DFT results

Ba₂ZrTiO₆ (space group P4/mmm) | rigid-ion Morse (force field) (remark: without LO-TO splitting) | maximum zone-center phonon frequency (no LO-TO splitting): 855 1/cm
Sr2AsF (space group P4/mmm), -2% biaxial strain in the (001) plane | DFT (PBEsol) (remark: without LO-TO splitting) | maximum zone-center phonon frequency (no LO-TO splitting): 281 1/cm
layered hexagonal ScN | PET-OMAD-S+D3(BJ) (machine-learned potential) (remark: without LO-TO splitting) | maximum zone-center phonon frequency (no LO-TO splitting): 527 1/cm [experiment: ScN (Fm-3m): highest zone-centre phonon = 340.7 cm⁻¹ (film, spectroscopic ellipsometry)]
A7 Sb | DFT-LDA (remark: without LO-TO splitting) | maximum zone-center phonon frequency (no LO-TO splitting): 142 1/cm [experiment: highest zone-centre phonon = 155.8 cm⁻¹ (single crystal, 7 K, femtosecond pump-probe reflectivity)]